First-principles data

FeCo in Fd-3m, (100) surface
functional: DFT-r2SCAN
surface energy: 2.75 J/m²

Li3FeCr2O6 in C2/m
functional: r2SCAN+U
formation energy: -2.25 eV per atom

orthorhombic perovskite calcium ruthenium trioxide
functional: r2SCAN+DMFT at 600 K, paramagnetic
gap of the paramagnet by DMFT: 0.0 eV
measured: band gap = 0 eV (a metal, no gap)

orthorhombic CsH3Mg
functional: DFT-r2SCAN
bulk modulus: 21 GPa